Within scattering in proportion to the density of states in r2SCAN with spin-orbit coupling, rhombohedral Ca2AsI (space group R-3m) (temperature: 300, doping: 19) is found to have a Seebeck coefficient with 10¹⁹ electrons per cm³ at 300 K, with scattering in proportion to the density of states of -256 μV/K and a Seebeck coefficient with 10¹⁹ holes per cm³ at 300 K, with scattering in proportion to the density of states of 193 μV/K. TiCu4Ag (space group F-43m) was studied in isotropic Eliashberg theory in PBEsol, where its superconducting temperature by isotropic Eliashberg theory equals 3.9 K. tetragonal Na4Tl15Te20 (space group P4) was studied in r2SCAN+rVV10, where its energy of formation equals -0.33 eV/atom. orthorhombic Ta2Be2Si (space group Cmcm) was studied in r2SCAN+rVV10, from the optical spectrum, where its plasma energy of the free electrons equals 3.51 eV. orthorhombic LiZrNSe (space group Pmmn) was studied in r2SCAN+rVV10, where its density equals 4.60 g/cm³. Within r2SCAN+rVV10, for the best-conducting or the mean polarisation, BaBeAs2 (space group I4/mmm) is found to have an energy of the lowest plasmon for the best-conducting or the mean polarisation of 12.94 eV. hexagonal HgIF (space group P-6m2) was studied in r2SCAN+rVV10, where its computed band gap equals 0.00 eV. orthorhombic LaAsTe (space group Pnma) was studied in r2SCAN+D4, where its computed band gap equals 0.23 eV. Within r²SCAN, hexagonal GdNi3B2 (space group P6/mmm) is found to have a volume of 11.1 Å³/atom. beta-bismuth(I) iodide was studied in r²SCAN, where its mean electron mass equals 0.22 m_e. Measurements on it find an electron mass of 0.15 m_e (2.6e+18 carriers per cm³, in the basal plane, Shubnikov-de Haas cyclotron mass). Within r2SCAN+D4, orthorhombic LiAuS (space group Fddd) is found to have a mean electron mass of 0.22 m_e. Within r²SCAN, cubic Li4Al3Si3O12Cl (space group P-43n) is found to have a largest coupling of a longitudinal thickness vibration of 1.0 %, a largest longitudinal piezoelectric strain coefficient of 2.6 pC/N, a largest longitudinal piezoelectric stress coefficient of 0.24 C/m², a largest transverse coefficient e31,f of a clamped film of 0.21 C/m², a largest longitudinal piezoelectric voltage coefficient of 56.0 mV m/N and a largest harvesting figure e31,f²/ε of 0.9 GPa. RbVMoO6 (space group P1) was studied in HSE06 (remark: without LO-TO splitting), where its top optical phonon equals 1018 cm-1. tetragonal cobalt distannide (space group I4/mcm) was studied in r²SCAN, where its volume equals 18.1 Å³/atom. Measurements on it find a volume of 18.42 Å³/atom (diffraction). Within r2SCAN+rVV10, orthorhombic chromium selenide bromide (space group Pmmn) is found to have a density of 4.94 g/cm³, an energy above competing phases of 9 meV/atom and a cohesive energy of 3.59 eV/atom. Within r²SCAN, ThCu2Si2 (space group I4/mmm) is found to have a net moment of 0.00 μB/atom. λ-Ta2O5 (space group Pbam) was studied in r²SCAN, where its static permittivity equals 56.3. As measured, Ta2O5 (phase not stated) has a static permittivity of 25 (298 K, approximate). Within r²SCAN, cubic KWO3 (space group Pm-3m) is found to have a volume of 12.1 Å³/atom. orthorhombic Th2PON (space group Amm2) was studied in r2SCAN, averaged at 300 K, where its mean hole mass equals 0.56 mₑ. orthorhombic ZrIrBe (space group Pnma) (wavelength: 450, thickness: 10) was studied in PBEsol, for the best-conducting or the mean polarisation, where its energy of the lowest plasmon for the best-conducting or the mean polarisation equals 20.87 eV. Within r²SCAN, AsF3 (space group Pna21) is found to have a density of 3.26 g/cm³, an energy above competing phases of 6 meV/atom and a cohesive energy of 3.64 eV/atom. Within r2SCAN+rVV10, trigonal Cu2Al3 (space group P-3m1) is found to have an energy of formation of -0.18 eV/atom. CaZrSi2O7 (space group C2) was studied in r²SCAN, where its volume equals 12.4 Å³/atom. Experimentally, CaZrSi2O7 (C2) has a volume of 12.38 Å³/atom (diffraction). Within HSE06, BePtSe2 (space group P42/mmc) is found to have a computed least direct gap of 2.22 eV. Within r²SCAN, rhombohedral SiBCP (space group R3m) is found to have a net moment of 0.00 μB/atom. Within r²SCAN, trigonal LiSiON (space group P3m1) is found to have a hole mass in the heaviest direction of 45.28 mₑ, a holes' distance to the next band at their edge of 0.00 eV, an electrons' least distance to the next band, among the states near their edge of 2.48 eV and a holes' least distance to the next band, among the states near their edge of 0.00 eV. Within DD-r2SCANH with spin-orbit coupling, monoclinic Sr2PbWO6 (space group P2_1/c) is found to have an excess of the least direct gap over the band gap by DD-r2SCANH of 0.06 eV. Within r²SCAN, cubic RhAsTe (space group P2_13) is found to have a volume of 19.9 Å³/atom. LiGaSi2O6 clinopyroxene (space group C2/c) was studied in r²SCAN, where its mean electron mass equals 0.46 m_e. TlScS2 (space group P63/mmc) was studied in HSE06, where its computed least direct gap equals 2.64 eV. LuAu2In (space group Fm-3m) was studied in PBEsol, where its computed band gap equals 0.00 eV. cubic TiReTc2 (space group Fm-3m) was studied in PBEsol, where its logarithmic mean energy of the phonons that couple, with spin-orbit coupling equals 18.0 meV, its London penetration depth without defects, with spin-orbit coupling equals 56 nm, its coherence length without defects, with spin-orbit coupling equals 36 nm, its spread of the superconducting gap over the Fermi surface, with spin-orbit coupling equals 50 % and its product of λ and the phonons' mean square energy, with spin-orbit coupling equals 340 meV².